| crystal | symmetry | system | functional | remark | computed electronic band gap [eV] | observed |
|---|---|---|---|---|---|---|
| ordered In1.5Ga0.5O3 | R3 | (0001) in-plane biaxial strain of +2% | HSE06@PBE | - | 2.6 | - |
| ZrTiGe2 | P-6m2 | - | GGA-PBE | - | 0.0 | - |
| magnesium indium oxide (MgIn2O4) | Imma | - | vdW-DF | - | 1.2 | - |
| MgZnSi2N4 | Pc | - | PBE+D4 | - | 3.4 | - |
| In2AlGaSSe3 | P3m1 | +1.6% uniaxial strain along [1-100], other dimensions held | HSE06@PBE | - | 1.2 | - |
| ordered Ga0.75Al0.25N | Cm | - | GGA-PBE | - | 2.5 | Ga0.75Al0.25N (alloy): optical gap = 4.2 eV (film, nanostructure, 10 K, approximate absorption edge, waveguide layer in GaN quantum dot heterostructure, photoluminescence excitation) |
| Ga3In3N4Sb2 | Cm | (100) in-plane biaxial strain of +3% | r2SCAN+rVV10 | - | 0.0 | - |
| Ni6InAs | P4/mmm | -1.5% biaxial strain in the (001) plane, other dimensions held | GGA-PBE | - | 0.0 | - |
| ordered W0.75Mo0.25S2 | Imm2 | [100], [010] shear strain component = +0.75% | GGA-PBEsol | - | 0.8 | W0.75Mo0.25S2 (alloy, P63/mmc): optical gap = 1.9 eV (1 layer, reflectance contrast at room temperature) |
| ordered Si0.75Ge0.25O2 | Pmmm | - | LDA (VWN) | - | 4.0 | - |
| SrIn2 | P63/mmc | +2% uniaxial strain along [1-100] | GGA-PBE | - | 0.0 | - |
| silver titanium fluoride (Ag5Ti2F13) | C2/m | (001) in-plane biaxial strain of +1.5% | LDA | - | 1.7 | - |
| GeTiO3 | P4mm | - | GGA-PBE | - | 1.8 | - |
| HgMgSeTe | R3m | -4.5% [1-100] uniaxial strain | HSE06@PBE | - | 0.8 | - |
| NbW | Cmm2 | - | GGA-PBEsol | - | 0.0 | - |
| calcium tin zirconium oxide (Ca2SnZrO6) | Fm-3m | same cell size and shape as Pb2SnZrO6 | HSE06@PBE | - | 5.1 | - |
| lead zirconium oxide (Pb3ZrO5) | I4/mcm | 6 GPa | PBE0@PBE | - | 3.0 | - |
| CdZnSeTe | Pmm2 | - | PBE+D3(BJ) | - | 0.6 | - |
| intermetallic IrPtCu | P3m1 | same cell size and shape as CoPtCu | GGA-PBEsol | - | 0.0 | - |
| TlIn2P3 | I-4m2 | - | GGA-PBE | - | 0.0 | - |
| ordered Ge0.125Si0.875C | P3m1 | - | PBE0@PBE | - | 3.5 | - |
| hafnium zirconium titanium oxide (Hf2ZrTiO8) | Cmmm | - | HSEsol | - | 4.2 | - |
| bismuth ruthenium iron oxide (Bi2RuFeO6) | R3 | +1.5% [0001] uniaxial strain | LDA | - | 0.0 | - |
| Mo3NbS7Se | P3m1 | 8 GPa | r²SCAN | - | 0.0 | - |
| MoY2N2O2 | P-6m2 | 2.5 GPa | HSE | - | 0.0 | - |
| γ-Ge3N4 | Fd-3m | - | r²SCAN | - | 2.4 | - |
| Hf2Sn2S7Te | Cm | at 6 GPa | HSE | - | 0.5 | - |
| ordered Sn0.25Si0.25Ge0.5 | Pmm2 | - | HSEsol | doubtful: so small a gap may close between the k-points | 0.0 | - |
| rock-salt SrTe | Fm-3m | - | HSE | - | 2.6 | smallest direct gap = 3.6 eV (optical spectroscopy) |
| RuNbN2Br2 | P-6m2 | - | GGA-PBEsol | - | 0.0 | - |
| zinc-blende GaP | F-43m | - | HSE03 | - | 2.1 | band gap = 2.34 eV (zinc blende, 10 K) |
| potassium tantalum oxide (KTaO3) | Pm-3m | - | RPBE | - | 2.0 | band gap = 3.6 eV (powder, diffuse reflectance absorption spectroscopy) |